DFT results

- BaSrTe2 (space group P4/mmm), (110) surface, 6.8 Å film: DFT (PBEsol) computed direct band gap 1.727 eV
- Ca2CdAs2(0 1 0) slab (space group Cmc2_1), 16.2 Å thick layer: DFT (PBEsol) computed direct band gap 0.649 eV; vs lab value: bulk Ca2CdAs2 (Cmc21): band gap 1.0 eV (UV/vis absorption)
- SnZnO2 (space group Pm), (010) surface, 5.1 Å film: hybrid DFT (HSE06) computed direct band gap 2.485 eV
- Be2SeTe(1 1 0) slab (space group I-42d), 11.4 Å thick layer: HSE03 computed direct band gap 3.129 eV
- Rb2CaZn2S4 (space group C2/m): hybrid DFT (HSE06) computed direct band gap 3.447 eV
- ZrPt2Se5Te (space group Cm), nanosheet, number of layers: 3: DFT (LDA) computed direct band gap 0.497 eV
- CaCdI4 (space group C2/m), nanosheet, 1L: DFT (LDA) computed direct band gap 2.592 eV
- CsScS2 (space group R3m): DFT (r2SCAN) computed direct band gap 2.730 eV
- KNaMoO2F4(1 0 0) slab (space group P4/nmm), 6.0 Å thick layer: BLYP computed direct band gap 2.471 eV
- Cd3Se2Te(0 1 0) slab (space group Imm2), 19.8 Å thick layer: DFT (r2SCAN) computed direct band gap 1.225 eV
- In5PAs4 (space group Imm2), (010) surface, 10.7 Å film: GW (G0W0@r²SCAN) computed direct band gap 1.658 eV
- SrZnOTe(11-20) slab (space group P6_3mc), 6.2 Å thick layer: HISS computed direct band gap 3.569 eV
- Sn4PtS10 (space group C2/m), nanosheet, 1L: HSE06+D3(BJ) (remark: doubtful: differences from other cells or methods may come from unequal k-meshes, smearings or other settings) computed direct band gap 2.490 eV
- GaAl4P4As(0 1 0) slab (space group Cm), 5.8 Å thick layer: DFT (r2SCAN) computed direct band gap 0.878 eV
- Ga2AlN2P(1 0 0) slab (space group Imm2), 8.5 Å thick layer: GAM computed direct band gap 1.958 eV
- KAuCdS2(0 1 0) slab (space group P2/c), 5.3 Å thick layer: r²SCAN+rVV10 computed direct band gap 2.367 eV
- Sr2ZnPBi(0 1 0) slab (space group P2_1/m), 6.7 Å thick layer: hybrid DFT (HSE06) computed direct band gap 1.157 eV
- GaAlAs2 (space group Imm2), (100) surface, 9.3 Å film: mBEEF (remark: doubtful: the gap is so narrow that the bands may be crossed or inverted) computed direct band gap 0.316 eV
- Y2ScGaN4 (space group C2/m): HISS+SOC computed direct band gap 2.950 eV
- In3Ga2P4Sb (space group Cm), (010) surface, 6.2 Å film: HISS computed direct band gap 1.444 eV
- Ca2Ta2O7 (space group C2/m): TASK computed direct band gap 6.000 eV
- CaAuSb(11-20) slab (space group P6_3mc), 9.3 Å thick layer: hybrid DFT (HSE06) computed direct band gap 0.530 eV
- CdHgAsBr (space group Pmma), nanosheet, number of layers: 2: DFT (LDA) computed direct band gap 1.099 eV
- SrSiV2O8(10-10) slab (space group P-3), 4.6 Å thick layer: hybrid DFT (HSE06) computed direct band gap 3.705 eV
- Sr3AsSb (space group Pmmn), (100) surface, 4.7 Å film: DFT (r2SCAN) computed direct band gap 0.404 eV
- ZrBrCl (space group P2_1/m), nanosheet, 1L: HSE03 computed direct band gap 0.955 eV, hole effective mass mh* harmonically averaged over directions 0.953 m_e
- Zn2OS(1 1 0) slab (space group I-42d), 3.5 Å thick layer: HSE12 computed direct band gap 4.426 eV
- TiS3 (space group Cmcm), sheet, 2 layers: HISS computed direct band gap 1.412 eV, hole effective mass mh* harmonically averaged over directions 0.431 m_e; vs lab value: bulk TiS3 (P21/m): band gap 1.3 eV
- AlSiO3, (10-10) thin film, about 8 Å thick, orientation given in the ordered crystal's axes, with tellurium in place of the outermost oxygen: DFT (PBEsol) computed direct band gap 1.006 eV
- CsScCdCl6(11-20) slab (space group P312), 6.7 Å thick layer: DFT (r2SCAN) computed direct band gap 4.056 eV
- Hf3N4(11-20) slab (space group R-3m), 6.8 Å thick layer: hybrid DFT (HSE06) computed direct band gap 2.217 eV; vs lab value: bulk Hf3N4 (I-43d): band gap 2.05 eV (soft X-ray absorption and emission spectroscopy)
- SrBeSbH (space group P3m1): hybrid DFT (HSE06) computed direct band gap 2.762 eV, hole effective mass mh* harmonically averaged over directions 0.412 m_e